O1-NiO2 (P-3m1, No. 164), [11-20]–[1-100] shear strain: +3.38% by TM (remark: doubtful) -> electron effective mass 0.84 mₑ
Ca2AsI (P3m1) by AM05 -> ΔH_f -1.37 eV per atom
ordered YTa0.5Nb0.5Pb (P-4m2, No. 115) by MS1 -> computed band-gap energy 0.00 eV
Cs3H2F (Cmcm, No. 63) by SevenNet-0 (machine-learned potential) -> K_0 10 GPa
HfZrTi2Pd4Cu4Al4 (I-42m) by r2SCAN meta-GGA -> cell volume per atom 15.0 Å³ per atom
ScYGe (I4/mmm, No. 139) by BEEF-vdW -> ΔH_f -0.73 eV per atom
Zr4C2PO (R-3m, No. 166) by SevenNet-l3i5 (machine-learned potential) -> lowest Γ-point phonon frequency excluding acoustic modes (imaginary reported as negative) 62.98 cm⁻¹
Re2SSeTe2 (P3m1) by RPA@r2SCAN -> ΔH_f -0.01 eV per atom
Sc3YO6 (R-3, No. 148) by WC -> computed band-gap energy 4.15 eV
MgGeO3 (P21/m), +3% uniaxial strain along [010] by r2SCAN+D3(BJ) -> cell volume per atom 12.1 Å³ per atom; vs observed: unstrained MgGeO3 (C2/c): volume = 10.88 Å³/atom (293 K, diffraction)
KPH (P1, No. 1), +3% axial strain along [100] at fixed cross-section by DFT (PBEsol) (remark: doubtful) -> reciprocal of the direction-averaged inverse hole effective mass 2.068 mₑ
MgSnHfO4 (Imma) by r2SCAN meta-GGA -> cell volume per atom 13.9 Å³ per atom
Sr2Ca2AsBiO (I4mm), +3% biaxial strain in the (110) plane by DFT (PBEsol) -> median optical transition energy 3.296 eV, E_strain 14.77 meV per atom, mean in-plane normal stress in the tension-positive convention 2.922 GPa
SnNb15 (Pm-3m, No. 221) by DFT (PBEsol) -> DOS near E_F (about ±0.4 eV) 1.129 states/eV per atom
VTa4CrB6 (P2/m, No. 10) by DFT (PBEsol) -> ΔH_f -0.51 eV per atom
In3GaTe2S2 (F222), at 3 GPa by r2SCAN meta-GGA (remark: doubtful: the k-mesh, or the interpolation on it, may be too coarse) -> cell volume per atom 26.3 Å³ per atom
Ga6Al5ScLa3 (F222, No. 22) by MACE-MPA-0 (machine-learned potential) -> cell volume per atom 21.0 Å³ per atom
Pt6TaMg (P4/mmm, No. 123) by HSE06 hybrid DFT -> cell volume per atom 15.3 Å³ per atom
Cu2Ag2Pt3 (C2/m, No. 12) by MACE-MPA-0 (machine-learned potential) -> ΔH_f -0.03 eV per atom
CuHg2AlTe4 (Pmn21) by PBEsol0 -> reflectance R at λ = 589 nm 30.29 %, RI at 589 nm 3.431, k (589 nm) 0.230, RI at 193 nm 2.252, k (193 nm) 2.093
C13H10N4O5 (C2, No. 5), (010) biaxial strain, ε = -1.5% by rVV10 -> cell volume per atom 9.4 Å³ per atom; vs observed: unstrained C13H10N4O5 (C2): volume = 9.89 Å³/atom (120 K, diffraction)
Nb2BaLi2O7 (I4/mmm, No. 139) by r2SCAN meta-GGA -> ρ 5.198 g/cm^3, ⟨d_NN⟩ 2.043 Å, a-axis length 4.002 Å, lattice constant c 17.92 Å, mean distance d_avg of the 12 nearest atoms from the Ba site 2.836 Å
Al2InScO6 (P-3m1, No. 164) by PBE0 -> computed band-gap energy 5.37 eV
alpha-ThSi2-type LaSi2 by r2SCAN meta-GGA -> computed band-gap energy 0.00 eV; vs observed: band gap = 0 eV (a metal, no gap)